DFT results

According to r2SCAN, CuGdO2 (P6_3/mmc, hexagonal) has a volume of 16.0 Å³ per atom.
At the r2SCAN level, Li3SbO4 (I4/mmm) shows a volume of 9.1 Å³ per atom. When Li3SbO4 (P2/c) is measured, the volume is 9.49 Å³/atom (293 K, diffraction).
At the r2SCAN level, C15 NbCo2 (Fd-3m) (-1.2% uniaxial strain along [111]) shows a volume of 12.3 Å³ per atom. Measurements on unstrained NbCo2 (Fd-3m) find a volume of 12.95 Å³/atom (diffraction).
At the AM05 level, Sn4Si9C (Cm) (+1.6% uniaxial strain along [001]) shows a volume of 21.6 Å³ per atom.
According to B3PW91, PbHgSTe (R3m, rhombohedral) has a volume of 35.8 Å³ per atom.
According to r2SCAN, La2Cu2PbSn (P-6m2) (-1.6% biaxial strain in the (0001) plane) has a volume of 25.1 Å³ per atom.
According to HSE06, Au2U (Cmmm, orthorhombic) has a volume of 21.0 Å³ per atom. As measured, Au2U (P-3m1) has a volume of 20.30 Å³/atom (diffraction).
According to PET-OMAD-S (machine-learned potential), Ga2CuTe4 (I-42m, tetragonal) (started as Fmm2) has a volume of 28.1 Å³ per atom.
According to PBEsol, Na2CsAs (Pmmn, orthorhombic) has a volume of 33.0 Å³ per atom.
At the r²SCAN+rVV10 level, Nb2Hf3Se9Te (P3m1, trigonal) shows a volume of 24.5 Å³ per atom.
At the PBEsol level, CuPN2 (I-42d, tetragonal) (-0.8% biaxial strain in the (100) plane) shows a volume of 9.5 Å³ per atom.
At the PBEsol level, Ta3Nb4 (I4/mmm) shows a volume of 17.6 Å³ per atom.
According to r2SCAN, Al2W2Ti (P4/mbm, tetragonal) has a volume of 15.4 Å³ per atom.
According to CHGNet 0.3.0+D3(BJ) (machine-learned potential), AlIn3P3As (Cm, monoclinic) (+1.2% biaxial strain in the (010) plane) has a volume of 24.5 Å³ per atom.
According to HSE06, PtRu6Rh (P-6m2, hexagonal) has a volume of 13.4 Å³ per atom.
According to HSE06, Mn2Mg2S3Se (Cm, monoclinic) has a volume of 23.3 Å³ per atom.
According to AM05, Co2YSi2 (I4/mmm, tetragonal) (at 20 GPa) has a volume of 12.8 Å³ per atom.
According to PET-OMat-S (machine-learned potential), cesium silicofluoride (Fm-3m, cubic) (-1% biaxial strain in the (111) plane) has a volume of 20.4 Å³ per atom. In the lab, unstrained Cs2SiF6 (Fm-3m) shows a volume of 19.52 Å³/atom (diffraction).
According to PBEsol, Gd2BaTe3 (C2/m, monoclinic) has a volume of 32.5 Å³ per atom.
At the MACE-MPA-0 (machine-learned potential) level, CaMg2CdSe4 (Fmmm) shows a volume of 23.2 Å³ per atom.
At the r2SCAN level, SnCdAg2Se2Te2 (Aem2, orthorhombic) shows a volume of 31.1 Å³ per atom.
According to PET-OMAD-S (machine-learned potential), MgZrPd2 (Cmmm) (+4.5% biaxial strain in the (100) plane) (remark: doubtful: it relaxed to a cell whose proportions differ from the given one's by over 8%) has a volume of 17.6 Å³ per atom.
According to r2SCAN, Zr2TeSe (Pmc21) has a volume of 22.9 Å³ per atom.
At the rev-vdW-DF2 level, PICl6 (P-421m) (at 8 GPa) shows a volume of 22.3 Å³ per atom.